compound, space group, case, method, remark, calculated band gap [eV], observed
ordered Hf0.5Zr0.5S2, P2/m, -, LDA, -, 0.74, -
Zr4AgZn(110) surface, P4/mmm, 9.2 Å film, BEEF-vdW, -, 0.00, -
ordered P2Se0.5S2.5, P1, -, PBE0-1/3, -, 4.37, -
Zr4VCN4(110) surface, I4mm, 6.8 Å film, HSE06, -, 0.00, -
TiPd2, -, "(001) film, about 9 Å thick, with Pt for the outermost Pd", HSE06, -, 0.00, -
Ni4ZnO5, -, "film with its surfaces parallel to the (001) planes, about 7 Å thick ({110} on the underlying cubic axes)", PBEsol, not the ground state, 0.00, -
RbCl2F, P4/mmm, "(110) surface, 16.8 Å film", PBEsol, -, 2.25, -
ScPdP(10-10) surface, P-62m, 11.3 Å film, HSE06, -, 0.00, -
InSn3, -, "film with its surfaces parallel to the (0001) planes, about 11 Å thick, with Pb for the outermost In", LDA, -, 0.00, -
SrSnF6(001) surface, Fm-3m, 13.1 Å film, SCAN+rVV10, -, 5.96, -
U2S3OCl4, R3m, -, HSE06+D3(BJ), -, 2.70, -
Ga2AlAsSe3, Cm, "(010) surface, 5.8 Å film", HSE06, doubtful: the cell's symmetry or starting geometry may have kept it from a lower structure, 1.34, -
Ru2ZnAl3(101) surface, P4/mmm, 11.7 Å film, r2SCAN, -, 0.00, -
PdAuSn, I4mm, "(110) surface, 7.5 Å film", HSE12s, -, 0.00, -
SrPtZn, P-6m2, "(11-20) surface, 4.3 Å film", HSE06, -, 0.00, -
Sc5Co, C2/m, "(100) surface, 10.1 Å film", HSEsol, -, 0.00, -
Ta2Co3Al3, P-4m2, -, r2SCAN, -, 0.00, -
TiCu3O4, Cm, -, HISS, -, 0.00, "TiCu3O4 (phase not stated): optical gap = 2.15 eV ((Ahν)^1/2 plot, UV-Vis DRS Tauc plot)"
LaLuCu2O6, R32, -, HSE06, -, 0.00, -
Au8CuGe2(010) surface, C2/m, 16.0 Å film, HISS, -, 0.00, -
Sc2RuSn, P4/mmm, -, vdW-DF-cx, -, 0.00, -
CaCoF4(001) surface, I4_1/a, 8.2 Å film, HSE06, -, 5.28, -
ilmenite-type SnTiO3, R-3, "two-dimensional structure, 2 layers", HSE06, -, 2.21, "bulk SnTiO3 (R-3): band gap = 1.82 eV (powder, diffuse reflectance)"
NbPd2(010) surface, Immm, 5.9 Å film, HSE03, -, 0.00, -